We ran HSE06 on Ga2CuAgO4 in P-6m2, #187 (at 4.5 GPa) and found that its calculated smallest direct gap is 3.241 eV.
We ran HSE06 on TaCs2SCl5 in I4mm, #107 and found that its calculated smallest direct gap is 3.506 eV.
When C5H3ClN2O2 in P1 (at 6 GPa) is calculated with HSE06+D3(BJ), the calculated smallest direct gap is 3.547 eV.
When ordered GeS0.2Se0.2Te0.6 in Cm, #8 (-2% biaxial strain in the (001) plane) is calculated with HSE06, the calculated smallest direct gap is 0.964 eV, the energy relative to the unstrained cell is 3.927 meV/atom and the mean in-plane stress, positive in tension is -1.263 GPa.
We ran PBEsol on LiO2 in P21/c and found that its calculated smallest direct gap is 0.274 eV.
We ran HSE06 on barium metagermanate (BaGeO3) in R-3, #148 (+0.5% biaxial strain in the (11-20) plane) and found that its calculated smallest direct gap is 5.337 eV.
We ran evGW0@PBEsol on Ga7NAs6 in R3, #146 (on the lattice of Al7NAs6) and found that its calculated smallest direct gap is 1.114 eV.
We ran HSE06 on Ga5P2As2Sb in I-4m2 and found that its calculated smallest direct gap is 1.328 eV.
When ZnKP in P6_3/mmc, #194 (on the lattice of RbZnP) is calculated with HSE06, the calculated smallest direct gap is 1.193 eV.
We ran HSE12s on SrYNO in P4/mmm (on the lattice of CaYNO) and found that its calculated smallest direct gap is 1.255 eV.
When Al2InBP4 in R3m, #160 (at 4 GPa) is calculated with HSE06, the calculated smallest direct gap is 0.919 eV.
We ran GW (G₀W₀@HSE06) on PdBaO3 in P6_3mc, #186 (+2.4% uniaxial strain along [11-20]) and found that its calculated smallest direct gap is 4.139 eV.
When Sc2SSe2 in Immm, #71 (+3% biaxial strain in the (001) plane, other dimensions held) is calculated with PBEsol, the calculated smallest direct gap is 1.110 eV.
When ordered Mg0.5Hg0.5Se0.75Te0.25 in P3m1, #156 is calculated with HSE06, the calculated smallest direct gap is 0.836 eV and the hole mass (harmonic mean over directions) is 0.229 m_e.
When ScGaN2 in P4mm is calculated with M06-SX, the calculated smallest direct gap is 1.812 eV.
We ran LDA on ordered Sn0.5Ge0.5Se0.5Te0.5 in R3m, #160 (+3% biaxial strain in the (0001) plane) and found that its calculated smallest direct gap is 0.487 eV.
We ran HSE06 on ordered In0.75Al0.25As0.5P0.5 in P3m1, #156 and found that its calculated smallest direct gap is 1.288 eV.
We ran SCAN on ordered Sc0.25In0.5Al0.25N in Amm2, #38 (at 8 GPa) and found that its calculated smallest direct gap is 1.831 eV.
We ran PBEsol on TiSi2C3 in P6_3mc, #186 and found that its calculated smallest direct gap is 1.542 eV.
When AlBN2 in P-4m2, #115 (+1.5% biaxial strain in the (110) plane) is calculated with LDA, the calculated smallest direct gap is 3.006 eV.
When ordered In0.25Ga0.75N in R3m, #160 is calculated with HSE06, the calculated smallest direct gap is 1.746 eV. Experimentally, In0.25Ga0.75N (alloy, P63mc) has a band gap of 2.55 eV (film, 105 nm, 295 K, optical transmission).
When BiTeF in P3m1, #156 is calculated with HSE06+D3, the calculated smallest direct gap is 1.819 eV.
We ran HSE06 on SnSb2Te4 in R-3m, #166 (+2.4% biaxial strain in the (0001) plane) and found that its calculated smallest direct gap is 0.422 eV.
When Cd2CaCs2Se4 in C2/m, #12 (-2% biaxial strain in the (010) plane) is calculated with HSE06, the calculated smallest direct gap is 2.429 eV.
We ran r2SCAN0 on SnAu2SSe2 in Cmc2_1, #36 and found that its calculated smallest direct gap is 2.845 eV.
When Ag2K2CsH5 in C2/m, #12 (on the lattice of CsK2Na2H5) is calculated with HSE12s+SOC, the calculated smallest direct gap is 2.668 eV.
We ran CAM-B3LYP on ordered CdS0.25Se0.5Te0.25 in P3m1, #156 and found that its calculated smallest direct gap is 3.324 eV.
When ScAgSe2 in R-3m, #166 is calculated with HSE06, the calculated smallest direct gap is 2.579 eV.
We ran r2SCAN on RbCsHOCl in P1, #1 and found that its calculated smallest direct gap is 3.836 eV.
When Nb2SrPb3O9 in P-3m1, #164 is calculated with r2SCAN+rVV10, the calculated smallest direct gap is 3.075 eV.
We ran HSE06 on Al4ZnP4S in R3m, #160 and found that its calculated smallest direct gap is 3.185 eV.
We ran r2SCAN on CsLi2N in P1 and found that its calculated smallest direct gap is 1.287 eV.